Computed values

At the HSE06 level, Hf5Ru3 in P4/mmm (remark: without LO-TO splitting) shows a highest optical phonon frequency at Γ of 215 cm^-1.

At the PBEsol level, Sr4GeSeBr2 in P2/m (remark: without LO-TO splitting) shows a highest optical phonon frequency at Γ of 172 cm^-1.

At the PBEsol level, Cs2S4SrZn2 in C2/m (remark: without LO-TO splitting) shows a highest optical phonon frequency at Γ of 315 cm^-1.

According to PBEsol, barium molybdate in I41/amd (remark: without LO-TO splitting) has a highest optical phonon frequency at Γ of 905 cm^-1. In experiments on BaMoO4 (I41/a), the highest zone-centre phonon is 892 cm⁻¹ (spontaneous Raman).

At the PET-OMat-S (machine-learned potential) level, MnPd9V2 in P4/mmm (remark: without LO-TO splitting) shows a highest optical phonon frequency at Γ of 210 cm^-1.

According to SevenNet-l3i5 (machine-learned potential), Mg2Nb2O8Sr in R3m (remark: without LO-TO splitting) has a highest optical phonon frequency at Γ of 1017 cm^-1.

At the LDA level, K2Mg2SbBi in P4mm (remark: without LO-TO splitting) shows a highest optical phonon frequency at Γ of 268 cm^-1.

At the LDA level, FMgPPb in P4/nmm (remark: without LO-TO splitting) shows a highest optical phonon frequency at Γ of 375 cm^-1.

According to r2SCAN, AgGa2MnTe4 in I-42m (remark: without LO-TO splitting) has a highest optical phonon frequency at Γ of 188 cm^-1.

At the HSE06 level, NiPt2Sn in P4/mmm (remark: without LO-TO splitting) shows a highest optical phonon frequency at Γ of 199 cm^-1.

According to MACE-MPA-0 (machine-learned potential), ordered Hg0.25Cd0.75S0.25Te0.75 in R3m (remark: without LO-TO splitting) has a highest optical phonon frequency at Γ of 242 cm^-1.

At the PET-MAD-S 1.6 (machine-learned potential) level, rubidium germanium chloride in Pmn21 (remark: without LO-TO splitting) shows a highest optical phonon frequency at Γ of 294 cm^-1.